Formula  Symmetry  Method  Remark  Result  measured
hexagonal AgAl3La3Si2  P-62m  r²SCAN  -  volume 23 Å³/atom  -
Sc3IrGa2AlGe2  Amm2  r²SCAN  -  absorption of a small sphere in water (400 to 700 nm) 8.8 μm²/μm³; absorption of a small sphere in water (700 to 1350 nm) 3.4 μm²/μm³  -
tetragonal SbScTe  I4/mmm  r²SCAN+rVV10  -  calculated band gap 0.0 eV  -
tetragonal BaP2RhRu  I-4m2  r²SCAN  -  resistivity times mean free path along worst axis 60.8 ×10⁻¹⁶ Ω m²  -
monoclinic NbSb4V  Cm  r²SCAN  With all its spins parallel, the crystal lies 1.0 meV per spin above this order in r2SCAN, which is far less than in the model. So its spins don't follow the model, and none of these values can be relied on  mean spins within spheres (V) 0.62 μB  -
triclinic ZnAu2(CN)8·8H2O  P-1  r²SCAN+rVV10  -  volume 12 Å³/atom  volume = 12.58 Å³/atom (293 K, diffraction)
trigonal AlBaGeH  P3m1  r²SCAN shifted to the HSE06 gap  -  refractive index at 589 nm (across c) 5.10; refractive index at 589 nm (along c) 3.82  -
orthorhombic CdCl4Li2  Imma  r²SCAN  -  energy above hull 0.0 meV/atom; cohesive energy 3.12 eV/atom; density 2.95 g/cm³  -
trigonal BaNpO6Tc  P312  r²SCAN  -  electron density of states mass 21 m_e; effective density of conduction states at 300 K 2.3e+21 per cm³; distance to the next conduction band of its spin 0.00 eV; hole mass 3.9 m_e; hole density of states mass 6.8 m_e; effective density of valence states at 300 K 4.5e+20 per cm³  -
La2Y3Au2  C2/m  r²SCAN  -  electrons per atom (filled shells, La 5d) 2.4; band centre from the Fermi level (filled shells, La 5d) -1.12 eV; electrons per atom (filled shells, La 4f) 0.1; band centre from the Fermi level (filled shells, La 4f) -0.96 eV; electrons per atom (filled shells, Y 4d) 2.0; band centre from the Fermi level (filled shells, Y 4d) -1.55 eV  -
MgCd2Br6  C2/m  r²SCAN+rVV10  -  calculated least direct gap 3.76 eV  -
hexagonal C2GeSc4Si  P-6m2  r²SCAN  -  permittivity at 633 nm (ε1) -2.5; permittivity at 633 nm (ε2) 17  -
La2In3Si2  C2/m  r²SCAN  -  absorption of a small sphere in water (400 to 700 nm) 15 μm²/μm³; absorption of a small sphere in water (700 to 1350 nm) 4.2 μm²/μm³  -
cubic AlPdRhZr  F-43m  r²SCAN  -  energy of formation -0.9 eV/atom  -
trigonal LiMo3O8Y  P3m1  r²SCAN+U shifted to the HSE06 gap  -  calculated onset above band gap 0.52 eV; onset of direct absorption at 10 per μm 3.80 eV; direct absorption at 589 nm 1.6 per μm; efficiency of an ideal solar cell 0.5 μm thick by direct absorption 16.3 %  -
tetragonal Ni3Pt2  I4/mmm  r²SCAN  -  plasma frequency 6.54 eV; rms Fermi velocity 4.43 ×10⁵ m/s; resistivity times mean free path 6.57 ×10⁻¹⁶ Ω m²; lowest plasma frequency 5.74 eV; highest plasma frequency 6.91 eV; resistivity times mean free path along best axis 5.90 ×10⁻¹⁶ Ω m²  -